First-principles data

* Y$_{2}$SbSe (No. 12): r2SCAN calculated energy band gap 0.00 eV
* ScAl4N5 (I-4m2), -2.25% uniaxial strain along [100]: r2SCAN E(ε) − E(0) 5.575 meV/atom, uniaxial stress (tension positive) -7.029 GPa
* TiO$_{2}$ (No. 14): rigid-ion Morse (force field) atomic volume 23.3 A^3/atom [measured: TiO2 (P42/mnm): volume 10.39 Å³/atom (300 K, diffraction)]
* Sr$_{2}$Ca$_{4}$TeSe$_{5}$ (No. 5), +3.38% shear strain between [100] and [010]: HSE06 mean NN distance 2.991 Å, minimum first-shell distance around Te 3.066 Å, longest Te bond length in the first coordination shell 3.244 Å
* Na$_{2}$ScBiS$_{4}$ (No. 10): r2SCAN density 4.027 g cm⁻³, mean NN distance 2.721 Å, unit cell dimension a 6.834 Å, b lattice parameter 3.898 Å, unit-cell parameter c 6.996 Å, angle between the a and c axes of the conventional cell 108.7 degrees
* Cs2HgGeSe4 (I-42m), -1.2% uniaxial strain along [110]: PBEsol atomic volume 31.5 A^3/atom
* Fe$_{3}$Ni$_{3}$Zn$_{2}$C$_{2}$ (No. 69): r2SCAN formation energy per atom 0.02 eV atom⁻¹
* CaZrTiPt$_{2}$ (No. 119): PET-OMAD-S (machine-learned potential) (remark: without LO-TO splitting) highest Γ-point phonon frequency 259 1/cm
* TiVC (No. 11): r2SCAN formation energy per atom -0.64 eV atom⁻¹
* Cs$_{3}$RbTeHI (No. 107): r2SCAN (remark: doubtful) directional harmonic mean hole mass ⟨1/m$_{h}$*⟩⁻¹ 1.681 m₀
* Cu2CdSnSSe3 (Cm), +1% uniaxial strain along [010]: r2SCAN frequency of the lowest Γ-point optical mode (negative values denote imaginary frequencies) 50.77 1/cm
* ZnGeN2 (R-3m): PET-OMat-S (machine-learned potential) (remark: without LO-TO splitting) highest Γ-point phonon frequency 594 1/cm [measured: ZnGeN2 (Pna21): highest zone-centre phonon 785.9 cm⁻¹ (single crystal, polarized micro-Raman)]
* InGaBP$_{3}$ (No. 156): r²SCAN+D3(BJ) atomic volume 18.9 A^3/atom
* SrZn5 (P6/mmm): PET-OMat-S (machine-learned potential) frequency of the lowest Γ-point optical mode (negative values denote imaginary frequencies) 76.37 1/cm
* TiCuGe (P-62m): PBEsol atomic volume 14.1 A^3/atom
* CuAu-ordered CuInS$_{2}$ (No. 115), -1.5% biaxial strain in the (110) plane: HSE06 frequency of the lowest Γ-point optical mode (negative values denote imaginary frequencies) 66.50 1/cm
* KIF$_{6}$ (No. 148): r²SCAN+D4 average electron effective mass 2.51 m₀
* Sr2LaTaO6 (C2/m): SevenNet-0 (machine-learned potential) G$_{VRH}$ 47.70 GPa, polycrystalline Young's modulus (Hill) 126.4 GPa, Poisson's ratio (Hill) 0.325, v$_{L}$ (polycrystal) 5.392 km s⁻¹, S-wave velocity of the polycrystalline material 2.746 km s⁻¹, Debye temperature derived from elastic moduli 367.3 K
* VMo$_{5}$ (No. 65): r2SCAN DOS near E$_{F}$ (about ±0.2 eV) 0.501 states/eV per atom
* ScTi$_{2}$Ga$_{4}$ (No. 139): r2SCAN (remark: doubtful: the average over energy may be far from the value at the Fermi level itself, and can even change the other way) DOS near E$_{F}$ (about ±0.2 eV) 0.692 states/eV per atom
* Mg2Pb5S4Se3 (R3m): PBEsol unit cell dimension a 4.088 Å, unit-cell parameter c 71.14 Å, density 7.016 g cm⁻³, mean NN distance 2.848 Å
* ZrRhPt (No. 194): HSE06 (remark: without LO-TO splitting) highest Γ-point phonon frequency 190 1/cm
* MgAg$_{2}$GeSe$_{4}$ (No. 82), +1.6% uniaxial strain along [100]: HSE06 (remark: without LO-TO splitting) highest Γ-point phonon frequency 279 1/cm
* InSnIBr$_{2}$ (No. 12): BEEF-vdW calculated energy band gap 1.96 eV
* cubic Laves phase TaCr$_{2}$, +2.25% biaxial strain in the (111) plane, other dimensions held: r2SCAN mean NN distance 2.594 Å, minimum first-shell distance around Ta 2.870 Å, longest Ta bond length in the first coordination shell 3.042 Å
* hexagonal close-packed Ti, +1.5% biaxial strain in the (10-10) plane: PBEsol DOS near E$_{F}$ (about ±0.2 eV) 1.169 states/eV per atom, average band velocity magnitude at E$_{F}$ 2.652 10⁵ m/s, direction-averaged Drude plasma frequency 3.842 eV, product of resistivity and electron mean free path, averaged over directions 11.45 10⁻¹⁶ Ω m², E(ε) − E(0) 4.333 meV/atom, average in-plane stress (tensile positive) 2.682 GPa [measured: unstrained Ti (P63/mmc): plasma energy 2.52 eV (Drude fit by eye to infrared optical constants)]
* YNi2Si2 (I4/mmm): HSE06 atomic volume 14.8 A^3/atom [measured: volume 14.97 Å³/atom (diffraction)]
* Al$_{3}$P$_{2}$As (No. 31): r2SCAN atomic volume 21.3 A^3/atom
* ordered Ga$_{0.5}$Al$_{0.5}$BN$_{2}$ (No. 38), +1.6% biaxial strain in the (001) plane: PET-OMAD-S (machine-learned potential) E(ε) − E(0) 5.865 meV/atom, average in-plane stress (tensile positive) 6.981 GPa
* La2PtCuN (P4/mmm): r2SCAN (remark: without LO-TO splitting) highest Γ-point phonon frequency 664 1/cm
* Zn$_{2}$GaPN$_{4}$ (No. 82): r²SCAN+D4 frequency of the lowest Γ-point optical mode (negative values denote imaginary frequencies) 175.6 1/cm, average ε$_{∞}$ 5.103, n$_{avg}$ (long-wavelength limit, mean over directions) 2.259, Δn (n$_{e}$ − n$_{o}$) -0.013
* Ga4N2PAs (R3m), on the lattice of Al4N2PAs: MS-PBEl DOS near E$_{F}$ (about ±0.2 eV) 0.070 states/eV per atom